When the (10-10) surface of HfMoSi (space group P-62m) (12.1 Å film) is calculated with HSE, the calculated band gap is 0.0 eV.
When FeRhPdZn (110) (space group F-43m) (8.4 Å thick film) is calculated with HISS, the calculated band gap is 0.0 eV.
When NbNi₂Al (space group P6₃/mmc) is calculated with v2-sregTM, the calculated band gap is 0.0 eV. As measured, NbNi2Al (Fm-3m) has a band gap of 0 eV (a metal, no gap).
When the (101) surface of Nb4GaGe (space group P4/mcc) (6.0 Å film) is calculated with GGA-PBEsol, the calculated band gap is 0.0 eV.
We ran DFT-LDA on Ru₂Al₃ (space group Fmmm) and found that its calculated band gap is 0.0 eV.
We ran PBEsol+DMFT on SrNbNO₂ (space group I4cm) and found that its calculated band gap is 2.2 eV. Experiment gives SrNbNO2 (alloy, I4/mcm) a band gap of 1.9 eV (optical absorption edge).
We ran HSE on the (100) surface of Mg2C3 (space group C2/m) (9.3 Å film) and found that its calculated band gap is 1.6 eV.
We ran DFT-LDA on the (001) surface of In3AsS2 (space group Immm) (11.9 Å film) and found that its calculated band gap is 0.0 eV.
We ran optB86b-vdW on Sc₃RhAl₃Sn₂ (10-10) (space group P-62m) (18.0 Å thick film) and found that its calculated band gap is 0.0 eV.
We ran HSEsol on Ta₄NiP (101) (space group P4/mcc) (5.7 Å thick film) and found that its calculated band gap is 0.0 eV.
We ran optB88-vdW on In₂GaAlNP₃ (space group Cm) and found that its calculated band gap is 0.0 eV.
When NiAgCu₂Al₆ (010) (space group Cm) (8.2 Å thick film) is calculated with optPBE-vdW, the calculated band gap is 0.0 eV.
When Ca₂MgO₃ (11-20) (space group P-3m1) (9.7 Å thick film) is calculated with r²SCAN, the calculated band gap is 2.9 eV.
When Zr₂Sn₃S₃Se₇ (space group Cm) is calculated with HSE06+D3(BJ), the calculated band gap is 0.6 eV.
We ran PBEsol+DMFT on Cs₂VF₄ (100) (space group I4/mmm) (6.3 Å thick film) (remark: not the ground state) and found that its calculated band gap is 3.3 eV.
When Hf4BiAsP2 (space group P-6m2) is calculated with HISS, the calculated band gap is 0.0 eV.
When Mg4SiGeO8 (space group Pmc21) is calculated with PBE0, the calculated band gap is 6.7 eV.
When a sheet of Pt₂SSe₃ (space group Cm) (thickness 1 layer) is calculated with HSEsol, the calculated band gap is 1.9 eV.
We ran GGA-PBEsol on Ba2Ag2AsSb (space group Amm2) and found that its calculated band gap is 0.0 eV.
We ran HSE03 on SrMgPd₂ (11-20) (space group R-3m) (6.8 Å thick film) and found that its calculated band gap is 0.0 eV.
When the (10-10) surface of Sc3RhIn3Sn2 (space group P-62m) (19.0 Å film) is calculated with rev-vdW-DF2, the calculated band gap is 0.0 eV.
We ran WC on VNbO₄ (001) (space group I4₁/a) (10.1 Å thick film) and found that its calculated band gap is 0.0 eV.
When Tl₂SeBr₆ (space group I4/m) is calculated with HSE, the calculated band gap is 2.7 eV.
When IrAsTe (space group P2₁3) is calculated with r²SCAN, the calculated band gap is 1.1 eV.